Calculated properties

Crystal & Space group & measured & Method & Calculated band gap [eV] \\
\hline
zirconium sulfide ZrS3 & No. 11 & band gap 1.91 eV & r2SCAN+rVV10 & 1.44 \\
iron cobalt germanide FeCo2Ge4 & No. 12 & - & HSE06 & 0.71 \\